Within DFT (PBE), HgRu3C (Pm-3m) (on the lattice of Fe3HgC) (remark: without LO-TO splitting) is found to have a highest optical phonon frequency at Γ of 630 cm⁻¹.
NaAg3Li4S4 (P-43m) (-1% biaxial strain in the (001) plane) was studied in DFT (PBE), where its theoretical density equals 3.796 g/cm3, its average nearest-neighbour interatomic distance equals 2.603 angstrom, its shortest Li nearest-neighbour distance equals 2.580 angstrom, its maximum first-shell bond length around lithium equals 2.626 angstrom and its out-of-plane strain ε⊥ for the (001) orientation equals 0.937 %.
Within HSE06@PBE, Zr2PbBaO6 (Cm) is found to have a calculated VBM–CBM gap of 5.32 eV.
Within DFT (PBEsol), aluminum (Fm-3m) (+2% uniaxial strain along [111], other dimensions held) is found to have an electronic density of states near the Fermi level (within about 0.2 eV) of 0.397 states/eV per atom, a Fermi velocity averaged over the Fermi surface of 15.10 10⁵ m/s, an E_strain of 1.936 meV per atom and a uniaxial normal stress (compression negative) of 2.458 GPa.
PtFe2Ru (P4/mmm) was studied in optB88-vdW, where its electronic density of states near the Fermi level (within about 0.4 eV) equals 1.082 states/eV per atom and its max. atomic spin moment ms equals 2.444 μB.
tantalum phosphide (P-6m2) (on the lattice of MoP) was studied in SCAN, where its electronic density of states near the Fermi level (within about 0.2 eV) equals 0.143 states/eV per atom.
Within DFT (PBE), CuNa3Br4 (P-43m) is found to have a bulk modulus K of 18 GPa.
Within AM05, V2Ta2GeSi7 (Imm2) is found to have a calculated VBM–CBM gap of 0.00 eV.
CdMnTe2 (I-42d) was studied in DFT (PBE) (remark: not the ground state), where its vt (polycrystal) equals 1.550 km/s and its Debye temperature (elastic) equals 160.3 K.
YGa3In2N6 (P3m1) was studied in HSE06@PBE, where its calculated minimum direct energy gap equals 1.595 eV.
Within DFT-LDA, an atomically thin sheet of Ga2TeSe is found to have a directional harmonic mean hole mass ⟨1/mh*⟩⁻¹ of 0.178 m_e and a mean 2D Young's modulus of 67.25 N/m.
Within DFT (PBEsol), Ir2PtNiSi4 (Amm2) (-2.4% biaxial strain in the (010) plane) is found to have an a of 3.481 angstrom, a lattice constant b of 6.170 angstrom, a unit-cell edge length c of 9.763 angstrom, a theoretical density of 11.89 g/cm3, an average nearest-neighbour interatomic distance of 2.371 angstrom and a shortest Ir nearest-neighbour distance of 2.415 angstrom.
In experiments on HgSe (F-43m), the highest zone-centre phonon is 132 cm⁻¹ (far-infrared reflectivity). mercury selenide (P3221) was studied in r2SCAN+rVV10 (remark: without LO-TO splitting), where its highest optical phonon frequency at Γ equals 221 cm⁻¹.
In3Ag3Li2 (Cm) was studied in PET-OMAD-S (machine-learned potential), where its mean atomic volume equals 18.0 Å3/atom.
NbTaSe5 (Pm) was studied in DFT (PBE), where its mean atomic volume equals 33.9 Å3/atom.
Mo6TlS8 (R-3) was studied in SCAN (remark: doubtful: it includes the strain energy of another functional's geometry), where its ΔHf equals -0.74 eV/atom.
AlGa6P2As5 (R3m) (+2% uniaxial strain along [0001], other dimensions held) was studied in r2SCAN meta-GGA, where its average nearest-neighbour interatomic distance equals 2.429 angstrom, its shortest As nearest-neighbour distance equals 2.447 angstrom and its maximum first-shell bond length around arsenic equals 2.488 angstrom.
Within DFT (PBEsol), Mn2YbSb2 (P-3m1) (-3% biaxial strain in the (0001) plane) (remark: doubtful) is found to have an electronic density of states near the Fermi level (within about 0.2 eV) of 0.418 states/eV per atom.
YInN2 (P3m1) (on the lattice of ScInN2) was studied in DFT (PBEsol), where its calculated minimum direct energy gap equals 1.242 eV.
Within PET-OMat-S (machine-learned potential), GeSiO4 (Cmmm) (+2% biaxial strain in the (001) plane) is found to have a lowest zone-center optical phonon frequency (negative if imaginary) of 205.5 cm⁻¹.
Within r2SCAN meta-GGA, LiPt6Mg (P4/mmm) is found to have a ΔHf of -0.54 eV/atom.
Within DFT (PBE), V2Nb2CN3 (Cm) (-3% uniaxial strain along [001]) is found to have a mean atomic volume of 9.9 Å3/atom.
Within LAK, MnFeNaO4 (Imma) is found to have a magnetic moment of 0.29 μB/atom.
SnTiBa2O6 (P4/mmm) (+2% biaxial strain in the (001) plane) was studied in r2SCANh, where its calculated minimum direct energy gap equals 3.200 eV.
Within r2SCAN meta-GGA, PdFe2Mn (Pmmm) (on the lattice of MnFe2Ni) is found to have an electronic density of states near the Fermi level (within about 0.2 eV) of 0.621 states/eV per atom, a Fermi velocity averaged over the Fermi surface of 3.718 10⁵ m/s, a near-EF spin polarization of -46.49 % and a max. atomic spin moment ms of 3.346 μB.
Sn3HfO8 (C2/m) was studied in SevenNet-l3i5 (machine-learned potential), where its lowest zone-center optical phonon frequency (negative if imaginary) equals 99.28 cm⁻¹.
In the lab, unstrained RbF (Fm-3m) shows an electronic permittivity of 1.96 (square of refractive index). In the lab, unstrained RbF (cubic, Fm-3m) shows a refractive index of 1.398 (at 589 nm, 298 K). Within DFT-LDA, rubidium fluoride (Fm-3m) (+1% uniaxial strain along [110]) is found to have a lowest zone-center optical phonon frequency (negative if imaginary) of 170.4 cm⁻¹, an average high-frequency dielectric constant of 2.227 and a direction-averaged n(0) of 1.492.
A sheet of NbSSe (+2% biaxial strain in its plane) was studied in DFT-LDA, where its electronic density of states near the Fermi level (within about 0.2 eV) equals 0.946 states/eV per atom.
Cs2ClBr (P4/mmm) was studied in r2SCAN meta-GGA, where its CBM effective mass equals 0.34 m_e.
Sn5S2Se3 (C2/m) was studied in LAK, where its mean atomic volume equals 29.2 Å3/atom.
Within DFT (PBE), KO3Br (R3m) is found to have a calculated VBM–CBM gap of 3.89 eV.
Measurements on unstrained PbFCl (P4/nmm) find a volume of 20.40 Å³/atom (diffraction). PbFCl (P63/mmc) (-0.5% uniaxial strain along [0001]) was studied in PET-MAD-S 1.6 (machine-learned potential), where its mean atomic volume equals 21.2 Å3/atom.